DFT results

LiNbO<sub>3</sub> (P2<sub>1</sub>/c) | GGA-PBEsol | smallest first-neighbour distance of lithium: 1.904 Å | longest Li bond length in the first coordination shell: 2.257 Å
InGa3N4 (Amm2), -1% biaxial strain in the (010) plane | HSE06@PBE | calculated minimum direct band gap: 1.778 eV [measured: InGa3N4 (alloy, P63mc): band gap 2.55 eV (film, 105 nm, 295 K, optical transmission)]
Re1 S4 W1, two-dimensional structure | GGA-PBEsol | average DOS within approximately ±0.2 eV of the Fermi level: 0.534 states/eV per atom
Cr2PAs (Pmn21), +1% uniaxial strain along [010] | TPSS | magnetic moment: 0.45 μ_B/atom